{"formula": "NH4CuAl2(NH3)F8", "sg": "P1, No. 1", "xc": "r²SCAN", "bulk modulus B [GPa]": 40}
{"formula": "CsCo3O6", "sg": "P63/mcm", "xc": "r²SCAN", "bulk modulus B [GPa]": 73}
{"formula": "Ni2Al2Si", "sg": "P-3m1, No. 164", "xc": "r²SCAN", "bulk modulus B [GPa]": 164}
{"formula": "YAgSe2", "sg": "P-421m, No. 113", "xc": "r²SCAN", "bulk modulus B [GPa]": 59}
{"formula": "BiSc2SbO8", "sg": "P2/c, No. 13", "xc": "r2SCAN+rVV10", "bulk modulus B [GPa]": 168}
{"formula": "CaNi2Si2", "sg": "I4/mmm, No. 139", "xc": "r²SCAN", "bulk modulus B [GPa]": 114}
{"formula": "BiInO3", "sg": "Pnma, No. 62", "xc": "r²SCAN", "bulk modulus B [GPa]": 87}
{"formula": "LaCu3", "sg": "Pmma, No. 51", "xc": "r2SCAN+rVV10", "bulk modulus B [GPa]": 84}
{"formula": "GdFeO3-type YTiO3", "experiment": "bulk modulus 163 GPa (orthorhombic perovskite (GdFeO3 type), 295 K, synchrotron powder XRD in diamond-anvil cell)", "xc": "r2SCAN+U", "bulk modulus B [GPa]": 188}
{"formula": "LiInZr2S6", "sg": "I41/amd, No. 141", "xc": "r2SCAN+rVV10", "bulk modulus B [GPa]": 53}
{"formula": "Sr12GdBi11Cu12S36", "sg": "Pm, No. 6", "xc": "r²SCAN", "bulk modulus B [GPa]": 53}
{"formula": "Sn2O3", "sg": "R-3", "xc": "r2SCAN+rVV10", "bulk modulus B [GPa]": 40}
{"formula": "Bi2(SO3)(SO4)2", "sg": "Cc, No. 9", "xc": "r²SCAN", "bulk modulus B [GPa]": 40}
{"formula": "TiMnIr2", "sg": "Fm-3m, No. 225", "xc": "r²SCAN", "bulk modulus B [GPa]": 234}
{"formula": "CdZnMn2Te4", "sg": "I-42m, No. 121", "xc": "r2SCAN+rVV10", "bulk modulus B [GPa]": 45}
{"formula": "SbAsI6", "sg": "R3", "xc": "r2SCAN+rVV10", "bulk modulus B [GPa]": 13}
{"formula": "Ni2Cu49Ge6", "sg": "R-3", "xc": "r²SCAN", "bulk modulus B [GPa]": 159}
{"formula": "Y3GeTe2", "sg": "I4/mmm, No. 139", "xc": "r²SCAN", "bulk modulus B [GPa]": 63}
{"formula": "NaFe10Co12Bi2", "sg": "P4/mmm, No. 123", "xc": "r²SCAN", "bulk modulus B [GPa]": 99}
{"formula": "Sc6Sn7Cl32", "sg": "P-3, No. 147", "xc": "r2SCAN+rVV10", "bulk modulus B [GPa]": 15}
{"formula": "rock-salt NbC", "sg": "Fm-3m", "experiment": "bulk modulus 311 GPa (NaCl type)", "xc": "r2SCAN+rVV10", "bulk modulus B [GPa]": 317}
{"formula": "MnCo5Pt4", "sg": "C2/m", "xc": "r²SCAN", "bulk modulus B [GPa]": 205}
{"formula": "FeV3N4", "sg": "P-6m2, No. 187", "xc": "r²SCAN", "bulk modulus B [GPa]": 293}
{"formula": "LiSiB", "sg": "P63mc", "xc": "r²SCAN", "bulk modulus B [GPa]": 119}
{"formula": "Hf3N2", "sg": "Immm, No. 71", "xc": "r²SCAN", "bulk modulus B [GPa]": 215}
{"formula": "Sr2TiGeO6", "sg": "P4/mmm", "xc": "r²SCAN", "bulk modulus B [GPa]": 193}
{"formula": "FeAsO4", "sg": "P3121, No. 152", "xc": "r2SCAN+U", "bulk modulus B [GPa]": 25}
{"formula": "Y5V2O12", "sg": "P-1, No. 2", "xc": "r2SCAN+U", "bulk modulus B [GPa]": 159}
{"formula": "Fe5Pd7", "sg": "C2/m", "xc": "r²SCAN", "bulk modulus B [GPa]": 176}
{"formula": "LiB2PN4", "sg": "I-42m, No. 121", "xc": "r²SCAN", "bulk modulus B [GPa]": 279}
{"formula": "Ni16Si7PoO32", "sg": "P-43m, No. 215", "xc": "r2SCAN+U", "bulk modulus B [GPa]": 210}
{"formula": "LiMnSe2", "sg": "P-3m1, No. 164", "xc": "r²SCAN", "bulk modulus B [GPa]": 49}